Calculated properties

[r2SCAN+rVV10] ordered PtS0.5Se1.5 (space group P2/m, no. 10), 2D sheet, 1L: calculated minimum direct band gap = 0.915 eV
[revPBE] Ca2 Cd1 Pd1(010) surface (space group Amm2, no. 38), t_film = 4.2 Å: calculated band gap Eg = 0.0 eV
[r²SCAN] Mo6SnS8 (space group R-3), Cl substituting for S (3-fold site), 1 in 16: substitutional energy = -0.5 eV
[GGA-PBE] Li2 Mg1 (space group Cmcm, no. 63): DOS within ~0.4 eV of EF = 0.476 states/eV per atom
[PET-OMat-S (machine-learned potential)] Co8 Fe1 S4 Se4 (space group I4/mmm, no. 139) (remark: doubtful: the cell and its end members may not have kept one structure): ΔE_mix vs. Fm-3m FeCo8S8 and Fm-3m FeCo8Se8 = 12.99 meV atom⁻¹
[rSCAN] C1 N3 Zr4 (space group Pm-3m, no. 221) (remark: doubtful: it includes the strain energy of another functional's geometry): ΔE_mix vs. Fm-3m ZrN and Fm-3m ZrC = -38.89 meV atom⁻¹
[GGA-PBEsol] C3 Ta1 Ti1 V1(110) surface (space group I4mm, no. 107), t_film = 6.5 Å: work function = 3.8 eV
[GGA-PBEsol] Al1 Ga2 Sb3(11-20) surface (space group P3m1, no. 156), t_film = 6.6 Å (remark: doubtful: the gap is so narrow that the bands may be crossed or inverted): calculated minimum direct band gap = 0.458 eV
[GGA-PBEsol] F2 O1 Pb1 Sn1(100) surface (space group Pmmn, no. 59), t_film = 15.9 Å: electron affinity (EA) = 3.6 eV
[vdW-DF-cx] Sn2Si5 (space group R3m), neutral Si-on-Sn antisite (site 2 of 4), 42-atom cell: DOS within ~0.4 eV of EF = 0.061 states/eV per atom
[PET-OMAD-S (machine-learned potential)] C6 Ge4 Si1 Sn1 (space group Cm, no. 8): formation enthalpy = 0.4 eV atom⁻¹
[HSE] rock-salt lead(II) telluride(110) surface (space group Fm-3m, no. 225), t_film = 9.2 Å: calculated band gap Eg = 1.3 eV [experiment: bulk PbTe (Fm-3m): band gap 0.29 eV (powder, diffuse reflectance)]
[r²SCAN] stishovite (SiO2) (space group P42/mnm), (001) surface, 8.0 Å film: ionization potential (IP) = 7.1 eV [experiment: SiO2 (amorphous): ionisation energy 9.4 eV]
[PBE+D3(BJ)] MoSeTe (space group P21/m), sheet, 1 layer: work function = 4.6 eV
[HSE] ordered Hg0.2Mg0.8S (space group Cm, no. 8): calculated maximum gap around the Fermi energy = 2.344 eV, calculated energy gap between occupied and unoccupied states = 2.344 eV
[PET-OMat-S+D3(BJ) (machine-learned potential)] As6 B1 Ga5 (space group Pmm2, no. 25), point defect Va_Ga[0] (site 2 of 3), 24-atom cell, chemical potentials of the pure elements: defect formation enthalpy ΔHf = 2.8 eV